Simulation summary

LaZrSn (space group P4/nmm) by DFT-r2SCAN => absorption of a small sphere in water (400 to 700 nm) 15 μm²/μm³, absorption of a small sphere in water (700 to 1350 nm) 5.0 μm²/μm³
Ag6IrCl12 (space group #148), 193Ir Mössbauer spectrum by r2SCAN+rVV10 => isomer shift against Ir metal (Ir) -1.37 mm/s
Sc3AuGa3 (space group Imm2) by DFT-r2SCAN => elastic constant (C11) 99.1 GPa, elastic constant (C12) 68.3 GPa, elastic constant (C13) 59.9 GPa, elastic constant (C22) 174 GPa, elastic constant (C23) 60.7 GPa, elastic constant (C33) 200 GPa
tetragonal Ca$_2$NiRhGe$_2$ (space group #115) by DFT-r2SCAN => reflectance (450 nm) 43 %, reflectance (550 nm) 45 %, reflectance (633 nm) 47 %, reflectance (650 nm) 47 %
rhombohedral Rb$_2$BaMo$_2$O$_8$ (space group #166) by DFT-HSE06 => calculated least direct gap 6.16 eV, calculated band gap with spin-orbit coupling 6.03 eV; vs measured: optical gap = 4.4 eV (UV/Vis-NIR absorption edge)
trigonal KCaPuF$_6$ (space group #163) by r2SCAN+U => energy of formation -3.83 eV/atom
La3CuO2S3 (space group Pnma) by r2SCAN with spin–orbit coupling => valence spin splitting 0.00 meV, valence spin splitting coefficient α 0.00 eV Å, conduction spin splitting 0.00 meV, conduction spin splitting coefficient α 0.00 eV Å
monoclinic CaLa$_8$Rh$_4$ (space group #12) by DFT-r2SCAN => mean Bader charge (Ca) 0.16 e, mean Bader charge (La) 0.95 e, mean Bader charge (Rh) -1.94 e
orthorhombic TlPbBr$_2$Cl (space group #63) by r2SCAN+rVV10 => mean electron mass 0.46 m_e
orthorhombic Zn$_3$Al$_{13}$ (space group #38) by DFT-r2SCAN => nearest neighbours (Al–Al) 2.79 Å, nearest neighbours (Zn–Al) 2.80 Å
orthorhombic La$_2$Al$_2$Si (space group #63) by DFT-r2SCAN => elastic constant (C44) 46.1 GPa, elastic constant (C55) 64.8 GPa, elastic constant (C66) 44.8 GPa
monoclinic TlBa$_2$PuO$_6$ (space group #12) by r2SCAN+U => mean Bader basin volume (Tl) 25.4 Å³, mean Bader basin volume (Ba) 25.4 Å³, mean Bader basin volume (Pu) 12.9 Å³, mean Bader basin volume (O) 15.2 Å³
tetragonal C$_{28}$H$_{32}$ClCuN$_8$S$_4$ (space group #82) by r2SCAN+rVV10 => density 1.47 g/cm³
monoclinic BaLa$_5$S$_6$ (space group #12) by r2SCAN+rVV10 => wavelength (dip in reflectance) 390 nm, reflectance (dip in reflectance) 5 %
cubic Ni$_8$PdS$_8$ (space group #225) by DFT-r2SCAN => permittivity at 633 nm (ε1) 0.38, permittivity at 633 nm (ε2) 14
monoclinic Y$_2$Ni$_2$Al (space group #15) by DFT-r2SCAN => absorption of a small sphere in water (400 to 700 nm) 19 μm²/μm³, absorption of a small sphere in water (700 to 1350 nm) 5.0 μm²/μm³
monoclinic Rb$_2$FeI$_4$ (space group #4) by r2SCAN+U+rVV10 => gap slope with pressure -110 meV/GPa, calculated gap slope with log volume 1.12 eV, calculated least direct gap slope with log volume 0.98 eV, log moment slope with log volume 0.01, hydrostatic bulk modulus 10.2 GPa
rhombohedral ScZr$_4$Se$_8$ (space group #166) by DFT-r2SCAN => states at the Fermi level per eV per atom of its element (Sc 3d) 0.54, states at the Fermi level per eV per atom of its element (Zr 4d) 0.85, states at the Fermi level per eV per atom of its element (Se 4p) 0.098
Y4PtSe3 (space group I4/mmm) by DFT-r2SCAN => states at the Fermi level per eV per atom of its element (Y 4d) 0.98, states at the Fermi level per eV per atom of its element (Pt 5d) 0.21, states at the Fermi level per eV per atom of its element (Se 4p) 0.085
La3Ta2P2N4 (space group I4/mmm) by DFT-r2SCAN => calculated band gap 0.00 eV
orthorhombic Fe$_5$As (space group #65) by DFT-r2SCAN => absorption of a small sphere in water (400 to 700 nm) 16 μm²/μm³, absorption of a small sphere in water (700 to 1350 nm) 4.9 μm²/μm³
hexagonal ZrCuAu (space group #187) by DFT-r2SCAN => mean Bader charge (Zr) 1.48 e, mean Bader charge (Cu) -0.31 e, mean Bader charge (Au) -1.18 e
Ru2HfGa (space group P4/mmm) by DFT-r2SCAN => elastic constant (C11) 324 GPa, elastic constant (C12) 172 GPa, elastic constant (C13) 148 GPa, elastic constant (C33) 354 GPa, elastic constant (C44) 94.8 GPa, elastic constant (C66) 111 GPa
Cs2As3 (space group Fmmm) by r2SCAN+rVV10 => density 4.19 g/cm³
monoclinic AgPd$_4$O$_8$ (space group #12) by DFT-HSE06 => calculated band gap 0.14 eV
Y3Co (space group C2/m) by DFT-r2SCAN => magnetisation 0.060 T, spin polarisation at Fermi level 12 %
orthorhombic Ba$_2$CdUS$_5$ (space group #36) by r2SCAN+rVV10 => other spins edge below the valence band top 1.37 eV, other spins edge above the conduction band bottom 0.49 eV
Sr2Pt7Al12 (space group P-6) by DFT-r2SCAN => interband ε2 (0.5 eV) 65, interband ε2 (0.75 eV) 45, interband ε2 (1 eV) 43, interband ε2 (1.25 eV) 33, interband ε2 (1.5 eV) 23, interband ε2 (2 eV) 18
tetragonal YNi$_2$Si$_3$ (space group #139) by DFT-r2SCAN => plasma frequency 4.21 eV, rms Fermi velocity 4.66 ×10⁵ m/s, resistivity times mean free path 13.6 ×10⁻¹⁶ Ω m², lowest plasma frequency 3.19 eV, highest plasma frequency 4.64 eV, resistivity times mean free path along best axis 11.4 ×10⁻¹⁶ Ω m²
rhombohedral PrNiO$_3$ by r2SCAN+U => site moments without 4f moments (Ni) 1.18 μB, site moments without 4f moments (O) -0.08 μB
monoclinic RhGa$_6$ (space group #15) by DFT-r2SCAN => interband ε2 (0.5 eV) 114, interband ε2 (0.75 eV) 76, interband ε2 (1 eV) 55, interband ε2 (1.25 eV) 50, interband ε2 (1.5 eV) 45, interband ε2 (2 eV) 35
orthorhombic ordered BaTe$_{0.25}$Se$_{0.75}$ (space group #47) by r2SCAN+rVV10 shifted to the HSE06 gap => refractive index at long wavelengths 2.23, electronic permittivity 4.99, refractive index at 589 nm 2.39, birefringence at long wavelengths 0.002, birefringence at 589 nm 0.007, onset of direct absorption at 1 per μm 2.80 eV